Computed values

According to GGA-PBE, Sr₂TiCoO₆ (strontium titanium cobalt oxide) [P4/mmm, tetragonal] has a theoretical VBM–CBM gap of 0.00 eV. According to rSCAN, intermetallic TiNiCoAl [P4mm, tetragonal] has a density of states within about 0.2 eV of the Fermi energy of 0.448 states/eV per atom, an avg. Fermi velocity v_F of 4.165 10⁵ m/s, a spin polarization ratio near the Fermi energy of 38.00 % and a maximum site-projected spin moment of 1.234 μB. According to GFN1-xTB (tight binding), NbWSSe₃ [P3m1, trigonal] has a K_0 of 53 GPa. According to PBE+D3(BJ), β-GaSe [P63/mmc] has a theoretical lowest direct band-gap energy E_dir of 0.846 eV. Measurements on GaSe (P63/mmc) find a smallest direct gap of 1.97 eV (powder, diffuse reflectance). According to DFT-LDA, MgCd₂SeTe₂ [P3m1, trigonal] (-2.4% [11̄00] uniaxial strain) has a theoretical lowest direct band-gap energy E_dir of 0.570 eV. According to GGA-PBE, intermetallic WMoCuAl₅ [P4/mmm, tetragonal] (sheared by +2.25% between the [110] and [001] axes) has a theoretical VBM–CBM gap of 0.00 eV. According to GFN1-xTB (tight binding), W₂MoSnS₈ (tungsten molybdenum tin sulfide) [P6̄m2, hexagonal] (remark: doubtful: it relaxed to a cell whose proportions differ from the given one's by over 8%) has a wavenumber of the lowest-lying optical phonon at the Brillouin zone centre (negative if imaginary) of 11.60 cm-1. At the r2SCAN meta-GGA level, ordered Hf₀.₂₅Ti₀.₇₅N [Cmmm, orthorhombic] shows a density of states within about 0.2 eV of the Fermi energy of 0.410 states/eV per atom.